{"formula": "rhombohedral MgZnO2", "sg": "No. 160", "xc": "HSE06", "theoretical E_gap [eV]": 3.19, "measured": "MgZnO2 (alloy, P63mc): band gap = 4.5 eV (film)"}